Calculated properties

| Crystal | Space group | Case | Functional | Remark | Result | experiment |
|---|---|---|---|---|---|---|
| TaWN2 | P3m1 | (11-20) surface, 6.1 Å film | r2SCAN meta-GGA | doubtful: it includes the strain energy of another functional's geometry | surface energy γ 1.22 J/m² | - |
| Zn2HgSeTe2 | #156 | - | DFT (PBEsol) | - | a-axis length 4.285 angstrom; c 10.61 angstrom | - |
| NaNO2 | Imm2 | - | HSE06@PBE | - | calculated band gap Eg 4.42 eV | optical gap 3.14 eV (293 K) |
| Ge5SSe2Te2 | #8 | (010) surface plane, d_slab = 8.0 Å | optB88-vdW | doubtful: it includes the strain energy of another functional's geometry | surface energy γ 0.36 J/m² | - |
| VCrPt4 | C2/m | - | DFT (PBE) | not the ground state | shortest interatomic distance d_min 2.692 angstrom | - |
| C54 TiSi2 | - | (100) surface plane, d_slab = 5.9 Å | DFT-LDA | - | near-Fermi-level density of states (DOS, window half-width ≈ 0.2 eV) 0.709 states/eV per atom | - |
| GaAl3PSb3 | Amm2 | - | PBE+D4 | doubtful: the gap is so narrow that the bands may be inverted | harmonic average of the effective mass of holes over crystal directions 0.165 m0 | - |
| C | R-3m | sheet, 3 layers | r2SCAN meta-GGA | doubtful | work function φ 4.35 eV | C (graphene monolayer, P63/mmc): work function 4.4 eV (monolayer, UPS) |